Computed values

Formula	Symmetry	Case	Theory	Remark	Volume [Å^3/atom]	experiment
VSn₂Se₆	C2/m, No. 12	uniaxially strained by +1% along [010]	r2SCAN+D3(BJ)	-	24.3	-
AlGa₆As₇	R3m, No. 160	-	HSE	-	22.9	-
FeB₂	P6/mmm, No. 191	-	BLYP	doubtful: it relaxed to a cell whose proportions differ from the given one's by over 8%	7.7	volume 8.12 Å³/atom (diffraction)
K2TiN2	P-3m1	-	PET-MAD-S 1.6 (machine-learned potential)	-	18.6	-
ordered Ba₀.₈Ca₀.₂Te	R-3m, No. 166	-	HSE	-	41.2	-
FePt₂Ni	P4/mmm, No. 123	uniaxially strained by -1% along [100]	GGA-PBEsol	-	13.2	-
Sr2P2O2Se3	C2/m	-	MACE-MPA-0 (machine-learned potential)	-	22.4	-
C₁₄H₁₈Br₂At₂N₂	P-1, No. 2	-	r2SCAN+rVV10	-	12.1	-
RuNb₃CrN₅	Imm2, No. 44	-	GGA-PBEsol	-	10.0	-
1T-PdSe2	P-3m1	-	LDA	-	18.7	PdSe2 (Pbca): volume 21.20 Å³/atom (diffraction)
PtNi₂In₄	R-3m, No. 166	-	r²SCAN	-	19.3	-
Y₄PtGa₃	Imm2, No. 44	-	GGA-PBEsol	-	22.7	-
Zr3S4Te2	P3m1	at 3 GPa	rev-vdW-DF2	-	23.2	-
Mg₅ZnSTe₅	P3m1, No. 156	-	r²SCAN	-	30.9	-
Sc₄Bi₃Se	Cmmm, No. 65	at 3 GPa	GGA-PBEsol	-	23.6	-
BaCu₂SnS₄	I222, No. 23	-	HSE	-	24.5	-